Calculated properties

orthorhombic VTaO₅ (space group Cmcm, no. 63), P = 6 GPa / r²SCAN / lattice constant a: 6.851 Å / lattice constant b: 8.628 Å / lattice constant c: 6.947 Å / density: 5.045 g/cm³ / mean distance to the nearest neighbour: 1.787 Å / shortest distance from O to its first shell of neighbours: 1.731 Å
β-Ge3N4 (space group P63/m) / GGA-PBEsol / lattice constant a: 8.051 Å / lattice constant c: 3.082 Å / density: 5.258 g/cm³ / mean distance to the nearest neighbour: 1.836 Å / shortest distance from Ge to its first shell of neighbours: 1.833 Å / longest distance from Ge to its first shell of neighbours: 1.848 Å [experimental value: a = 8.038, c = 3.074 Å (powder); Ge3N4 (phase not stated): density 5.25 g/cm³ (300 K)]
orthorhombic Co₅Ru (space group Amm2, no. 38), +3% (100) biaxial strain / GGA-PBEsol / lattice constant a: 3.920 Å / lattice constant b: 2.584 Å / lattice constant c: 13.35 Å / density: 9.721 g/cm³ / mean distance to the nearest neighbour: 2.452 Å / shortest distance from Co to its first shell of neighbours: 2.440 Å
monoclinic Si₅C₃ (space group Cm, no. 8) / r²SCAN / lattice constant a: 10.72 Å / lattice constant b: 3.222 Å / lattice constant c: 5.938 Å / density: 2.891 g/cm³ / mean distance to the nearest neighbour: 1.862 Å / β of the conventional cell: 98.99 °